Simulation summary

crystal; space group; system; theory; remark; result; measured
Ge2ZrNbO6; P4/mmm; -; r2SCAN; -; "mass per unit volume 5.303 g/cm³; avg. NN distance rNN 2.162 Å; lattice constant a 4.058 Å; c 8.088 Å; mean Nb-site bond distance (CN = 6) 2.005 Å"; -
TiSiC2; P3m1; -; PET-OMAD-S (machine-learned potential); -; formation enthalpy -0.14 eV atom⁻¹; -
YIn4N5; C2/m; -; PBEsol; doubtful; εs 39.4; -
rock salt RbBr; Fm-3m; at p = 2 GPa; PBE+SOC; -; hole effective mass (harmonic mean over directions) 1.219 m_e; -
ScGaO3; C2/m; -3% uniaxial strain along [100], other dimensions held; PBEsol; -; calculated lowest direct bandgap 3.598 eV; -
Sr2Hg4CdTl; R-3m; -; PET-OMAD-S (machine-learned potential); -; cell volume per atom 25.7 Å³/atom; -
NdSH; P4/nmm; -; PBE; -; cell volume per atom 16.6 Å³/atom; -
SbAsSe2Te; -; freestanding sheet; PBE; doubtful; valence band maximum below the vacuum level 4.68 eV; -
ordered In0.75Ga0.25Se0.5S0.5; P3m1; at p = 6 GPa; PBE+D3(BJ); -; calculated lowest direct bandgap 0.863 eV; -
PbZrO3; P4mm; -; PBE; -; cell volume per atom 14.9 Å³/atom; PbZrO3 (Pbam): volume 14.27 Å³/atom (100 K, diffraction)
MoSSe; P-6m2; P-6m2 ordering, 5% unlike pairs; PBE0@PBE; -; calculated energy band gap 1.50 eV; MoSSe (Janus 1H monolayer, P3m1): optical gap 1.75 eV (monolayer, 77 K, photoluminescence)
rock salt CsCl; -; -; PBE; -; calculated energy band gap 4.85 eV; CsCl (Pm-3m): band gap 8.3 eV
BiAs3SeTe5; Cm; -; PBE+D3(BJ); -; cell volume per atom 28.0 Å³/atom; -
Zn2SSe; R3m; -; GLLB-SC; -; calculated energy band gap 2.45 eV; -
CaSnO2; P4mm; -; PBE0@PBE; -; calculated lowest direct bandgap 2.925 eV; -
Co2AgCu2; R-3m; -; PBE; -; "average DOS within approximately ±0.2 eV of the Fermi level 0.567 states/eV per atom; electron spin polarization in an energy window around EF -46.42 %; maximum atom-resolved spin moment 1.693 μB"; -